Computed values

HFeSe2 (space group Cmcm) by r2SCAN meta-GGA (remark: doubtful: it includes the strain energy of another functional's geometry) => E_f 0.0 eV per atom
BaO5Ti2 (space group C2/m, No. 12) by DFT (PBE) => hole conductivity effective mass (directional harmonic mean) 3.705 m_0
CoFeNiPd (space group Pmm2, No. 25) by MACE-MPA-0 (machine-learned potential) => E_f 0.0 eV per atom
K2NbO6Sb (space group Pm, No. 6), +3% [100]/[010] shear strain by r2SCAN meta-GGA => electron effective mass m* 0.27 m_0
GeLi2MoSe6 (space group R-3, No. 148) by DFT (PBEsol) => mean atomic volume 20 Å3/atom
HfNiSi (space group F-43m), at 4 GPa by HSE06 hybrid DFT => computed E_gap 0.9 eV
4H-CSi, biaxially strained by +1.5% in the (0001) plane by MEAM (force field) (remark: without LO-TO splitting) => highest Γ-point phonon frequency 1180 cm^-1 [experimental value: unstrained CSi (3-layer polytype, F-43m): highest zone-centre phonon 795 cm⁻¹ (Raman)]
B2GeNi2Y (space group I4/mmm, No. 139) by DFT (PBE) => DOS within ~0.2 eV of EF 0.339 states/eV per atom
InScN2 (space group P3m1) by MACE-MPA-0 (machine-learned potential) (remark: without LO-TO splitting) => highest Γ-point phonon frequency 509 cm^-1
Ti2Ag (space group I4/mmm) by DFT (PBEsol) => cell length a 2.892 Å, cell parameter along the c axis 11.87 Å, density 6.811 g/cm³, ⟨dNN⟩ 2.806 Å, shortest Ti–neighbor distance in the first coordination shell 2.766 Å, maximum distance from Ti to its first-shell neighbors 2.892 Å [experimental value: a = 2.95 Å (MoSi2 type (C11b))]
FeO8Sb2Sr2 (space group C2/m, No. 12) by r2SCAN meta-GGA => highest spin moment of any atom 3.670 Bohr magnetons
Ga4Ni3Pt (space group R3, No. 146), +1.5% (0001) biaxial strain, out-of-plane dimension fixed by DFT (PBEsol) => DOS within ~0.2 eV of EF 0.340 states/eV per atom
WMoS2Se2 (space group P3m1), +1% uniaxial strain along [11-20] by PET-OMAD-S+D3(BJ) (machine-learned potential) => strain energy Es 1.069 meV/atom, axial stress under uniaxial loading (tensile positive) 2.005 GPa
Ag2AlInO4 (space group P-6m2, No. 187) by MACE-MPA-0+D3(BJ) (machine-learned potential) => elastic constant C44 21.61 GPa
KNbO3 (space group Amm2) by MS2 => E_f -2.6 eV per atom [experimental value: formation enthalpy -1336 kJ/mol, or -2.769 eV/atom (orthorhombic perovskite, powder, 298 K, oxide melt solution calorimetry with thermochemical cycle)]
ScN (space group Fm-3m), on the lattice of NbN by DFT (PBE) => ⟨dNN⟩ 2.209 Å, average nearest-neighbor distance at the 6-coordinate Sc site 2.209 Å
Mg5Zn2O7 (space group R-3m), -2.25% uniaxial strain along [11-20], other dimensions held by DFT (PBEsol) => electron effective mass m* 0.34 m_0
LaO3Sc (space group I4/mcm, No. 140) by DFT (PBEsol) (remark: doubtful: it includes the strain energy of another functional's geometry) => E_f -3.7 eV per atom
Cd2O7Sb2 (space group Fd-3m, No. 227) by MACE-MPA-0 (machine-learned potential) => E_f -1.5 eV per atom
CoFeNiPt (space group Pmmm, No. 47) by SevenNet-l3i5 (machine-learned potential) => incompressibility 203 GPa
kieserite-type H2NiO5Se by DFT (PBE) => density 3.767 g/cm³, ⟨dNN⟩ 1.494 Å, cell length a 6.957 Å, b-axis lattice constant 8.146 Å, cell parameter along the c axis 7.630 Å, lattice angle β of the conventional cell 116.4 ° [experimental value: density 3.932 g/cm³ (298 K, X-ray density, X-ray powder diffraction)]
akimotoite (MgSiO3) (space group R-3), at 2.5 GPa by r2SCAN meta-GGA => density 3.857 g/cm³, ⟨dNN⟩ 1.804 Å, shortest distance between magnesium and a neighbouring atom 1.983 Å [experimental value: MgSiO3 (ilmenite structure, R-3) at ambient pressure: density 3.795 g/cm³ (298 K)]
Cl5K3Na2 (space group Immm, No. 71) by DFT (PBE) => mean atomic volume 29 Å3/atom
SeTeZn2 (space group R3m, No. 160), biaxially strained by -3% in the (0001) plane by DFT (PBEsol) => strain energy Es 18.01 meV/atom, mean in-plane stress σ∥ (positive = tensile) -3.769 GPa